[hybrid DFT (HSE06)] Na2ScSbSe4 (P2/m, No. 10): calculated smallest direct gap = 1.877 eV
[r2SCAN+SOC] TaZrCN (P6_3mc, No. 186): atomic volume = 11.9 Å^3/atom
[DFT-PBEsol] Hg4LaCd (P4/mmm, No. 123) (remark: without LO-TO splitting): maximum zone-center phonon frequency (no LO-TO splitting) = 111 cm⁻¹
[hybrid DFT (HSE06)] Ba2LaNbO6 (I4/m, No. 87), -1.6% strain applied along the [100] axis: lowest zone-center optical phonon frequency (negative if imaginary) = -56.56 cm⁻¹
[hybrid DFT (HSE06)] Ca4N2ClI (R-3m), +2.4% biaxial strain in the (11-20) plane: calculated smallest direct gap = 3.168 eV, energy relative to the unstrained structure = 8.826 meV atom⁻¹, mean in-plane stress (negative in compression) = 2.699 GPa
[r2SCAN+rVV10] Ga4AlAs2Sb3 (Cm, No. 8): atomic volume = 26.0 Å^3/atom
[LAK] WCuSe2 (P63mc): density of states within about 0.2 eV of the Fermi energy = 0.400 states/eV per atom
[DFT (r2SCAN)] η-AuSn4 (Ccce, No. 68), +3% strain applied along the [100] axis: density of states within about 0.2 eV of the Fermi energy = 0.428 states/eV per atom, uniaxial normal stress (compression negative) = 1.532 GPa
[hybrid DFT (HSE06)] VRh3 (Pm-3m), +2.4% uniaxial strain along [001]: lowest zone-center optical phonon frequency (negative if imaginary) = 92.04 cm⁻¹
[MACE-MPA-0+D3(BJ) (machine-learned potential)] In2AlBAs4 (Amm2) (remark: without LO-TO splitting): maximum zone-center phonon frequency (no LO-TO splitting) = 401 cm⁻¹
[SevenNet-l3i5 (machine-learned potential)] Ca2IrPtN2 (Pmmm, No. 47): lowest zone-center optical phonon frequency (negative if imaginary) = 48.15 cm⁻¹
[DFT (r2SCAN)] MgAg2Cu (I4/mmm, No. 139), (110) biaxial strain, ε = -1.2%: strain along the (110) plane normal = 1.267 %
[DFT-PBEsol] KNaCu2TeSe (C2/m) (remark: doubtful: the gap is so narrow that the bands may be inverted): electron effective mass m* = 0.07 m0
[hybrid DFT (HSE06)] Be4CdTe5 (I-4m2, No. 119), +0.8% strain applied along the [001] axis: unit-cell edge length a = 4.064 Å, lattice parameter c = 29.87 Å, calculated density = 5.293 g cm⁻³, ⟨d_NN⟩ = 2.491 Å, distance from beryllium to the closest atom in its first coordination shell = 2.448 Å, largest Be–ligand distance in the first coordination shell = 2.468 Å
[DFT (r2SCAN)] LuGa2Ge2 (I4/mmm, No. 139), cell parameters taken from LaGa2Ge2: density of states within about 0.2 eV of the Fermi energy = 0.359 states/eV per atom, free-carrier plasma energy averaged over all directions = 7.334 eV, Drude plasma frequency for light polarized in the basal plane = 8.535 eV, intraband plasma frequency ω_p (E ∥ c) = 3.959 eV, (ρλ)_avg over directions = 10.57 10⁻¹⁶ Ω m², (ρλ)_ab = 8.155 10⁻¹⁶ Ω m²
[MS-PBEl] Zr2MoAg (P4/mmm, No. 123): atomic volume = 19.4 Å^3/atom
[hybrid DFT (HSE06)] R-Nb2O5 (C2/m, No. 12): calculated smallest direct gap = 4.432 eV; vs lab value: Nb2O5 (orthorhombic, Pbam): band gap 3.5 eV
[hybrid DFT (HSE06)] ordered Ga0.5Al0.5Sb (P3m1, No. 156), -1% strain applied along the [0001] axis: atomic volume = 29.0 Å^3/atom
[WC] Heusler NbCo2Al (Fm-3m), -0.8% biaxial strain in the (001) plane: density of states within about 0.2 eV of the Fermi energy = 0.397 states/eV per atom, Fermi-surface average of v_F = 2.890 10⁵ m/s, spin polarization near the Fermi level = 38.61 %, max. atomic spin moment m_s = 0.930 μ_B; vs lab value: unstrained NbCo2Al (Fm-3m): ordered moment 0.67 μB (for Co)
[HSE06+D3(BJ)] SnPt3S6Se2 (P3m1, No. 156): electron effective mass m* = 0.61 m0
[DFT-PBEsol] LuScGe2O7 (C2, No. 5): θ_D from the mean sound velocity = 418.5 K
[HSEsol] GaAl6As7 (I-4m2, No. 119): calculated smallest direct gap = 2.020 eV
[hybrid DFT (HSE06)] In3AlSb3As (Cm, No. 8): calculated electronic band gap = 0.67 eV
[MACE-MPA-0 (machine-learned potential)] K4NaAg3O4 (I-42m, No. 121): atomic volume = 18.0 Å^3/atom
[DFT-PBEsol] Ni7Au (Fm-3m, No. 225): calculated electronic band gap = 0.00 eV
[DFT-PBEsol] GaB2N2P (I-4m2, No. 119): atomic volume = 9.5 Å^3/atom
[PET-OMAD-S (machine-learned potential)] Ga2AlN3 (Imm2), +2% biaxial strain in the (001) plane: energy relative to the unstrained structure = 6.785 meV atom⁻¹, mean in-plane stress (negative in compression) = 4.785 GPa
[DFT (r2SCAN)] GdLaN2 (R-3m): max. Γ phonon freq. (computed cell) = 510.7 cm⁻¹, max. atomic spin moment m_s = 6.984 μ_B
[DFT (r2SCAN)] MoSi2-type Cr2Al, (110) biaxial strain, ε = -1.6%: lowest zone-center optical phonon frequency (negative if imaginary) = 237.7 cm⁻¹
[DFT-PBEsol] NaMg2AlS4 (I-42m, No. 121), (100) biaxial strain, ε = +2.4%: lowest zone-center optical phonon frequency (negative if imaginary) = 105.8 cm⁻¹, average high-frequency dielectric constant = 4.109, zero-frequency electronic refractive index (directional average) = 2.027
[PET-MAD-S 1.6 (machine-learned potential)] NbSiP (P4/nmm, No. 129): lowest zone-center optical phonon frequency (negative if imaginary) = 132.0 cm⁻¹
[DFT (LDA)] CsClF6 (R-3m, No. 166), +2% strain applied along the [11-20] axis: energy relative to the unstrained structure = 0.104 meV atom⁻¹, uniaxial normal stress (compression negative) = 0.317 GPa